formula  space group  experiment  functional  atomic volume [Å^3/atom]
Li5Pt3Sb3  I-4m2  -  PBEsol  16
orthorhombic Li2Zn3O4  Pmm2  -  HSE06  11
hexagonal Tl3BO3  P63/m  volume = 20.09 Å³/atom (diffraction)  r2SCAN  20
hexagonal RbK2Bi  P63/mmc  -  r²SCAN+rVV10  47
CaC6  P63/mmc  -  r2SCAN  10
ZrAu2Zn  Fm-3m  -  r2SCAN  18
LaNiSn  P-6m2  -  r2SCAN  24
tetragonal Cs2ZnF4  I4/mmm  -  r²SCAN+rVV10  18
triclinic MgWO4  P-1  MgWO4 (P2/c): volume = 10.98 Å³/atom (diffraction)  r2SCAN  13
tetragonal BaMg2F6  P4/mmm  -  r2SCAN  14
orthorhombic Al4CrO5(OH)5  Pnma  -  r²SCAN+rVV10  7
Hf3Mo3BeAs2  P-62m  -  r2SCAN  16
cubic CoPtBe2  Fm-3m  -  r2SCAN  10
Cs2NiVBr6  Fm-3m  -  r²SCAN+U+rVV10  29
orthorhombic NaHgAs  Cmcm  -  r²SCAN+rVV10  26
BaPbBr3Cl  Pmc21  -  PBE0  32
rhombohedral CuPaCl6  R-3  -  r2SCAN  26
KCu4Se3  P4/mmm  -  r2SCAN  19
pyrite-type CoPS  -  -  r2SCAN  13
MgNb2Si2  P4/mbm  -  r2SCAN  16
hexagonal CsMo3S3  P63/m  -  PBE  25
cubic Y2CuAl  Fm-3m  -  r2SCAN  23
NaPdPS4  I4/mcm  volume = 23.33 Å³/atom (diffraction)  r2SCAN  24
monoclinic Cs2Nb2OSe5  P21  -  r²SCAN+rVV10  31